DFT results

crystal & space group & case & theory & remark & volume [Å³ per atom] & observed \\
\hline
SnCd$_{2}$GeO$_{6}$ & R3 & +2.4% (0001) biaxial strain & MACE-MPA-0 (machine-learned potential) & - & 13 & - \\
LuScO$_{3}$ & R$\bar{3}$c & - & SevenNet-l3i5 (machine-learned potential) & - & 13 & - \\
cubic ZrPbO$_{3}$ & - & - & DFT-PBE & - & 15 & ZrPbO3 (Pbam): volume = 14.27 Å³/atom (100 K, diffraction) \\
SnTe & R3m & - & DFT (LDA) & - & 30 & SnTe (Fm-3m): volume = 31.11 Å³/atom (diffraction) \\
TaSiC$_{2}$ & P3m1 & - & DFT-PBE & - & 12 & - \\
Al$_{2}$ZnSiO$_{6}$ & P$\bar{3}$m1 & - & PBE+D3(BJ) & - & 10 & - \\
Zr3TiN4 & Pmmm & - & DFT-PBE & - & 12 & - \\
Sr2Zr2Ni3O8 & I4/mmm & - & MACE-MPA-0 (machine-learned potential) & - & 13 & - \\
Al$_{2}$CuAg & P$\bar{6}$m2 & - & EAM (force field) & doubtful: it relaxed to a cell whose proportions differ from the given one's by over 8% & 16 & - \\
hexagonal CdSe & - & - & DFT-PBE & - & 30 & volume = 28.05 Å³/atom (diffraction) \\
AsGa$_{2}$AlSb$_{4}$ & P$\bar{4}$m2 & - & PET-OMAD-S (machine-learned potential) & - & 30 & - \\
TiTaAlC & P63mc & - & DFT-PBEsol & - & 14 & - \\
cuprite Cu$_{2}$O & - & - & SevenNet-0+D3(BJ) (machine-learned potential) & - & 13 & volume = 12.97 Å³/atom (diffraction) \\
ZnMg$_{3}$O$_{4}$ & P4/mmm & - & DFT-PBE & - & 10 & - \\
cubic BaF2 & Fm-3m & - & CHGNet 0.3.0 (machine-learned potential) & - & 21 & volume = 19.86 Å³/atom (diffraction) \\
Al$_{3}$Zr$_{3}$C$_{5}$ & P6$_{3}$/mmc & -3.6% (11$\bar{2}$0) biaxial strain & MS2 & - & 11 & - \\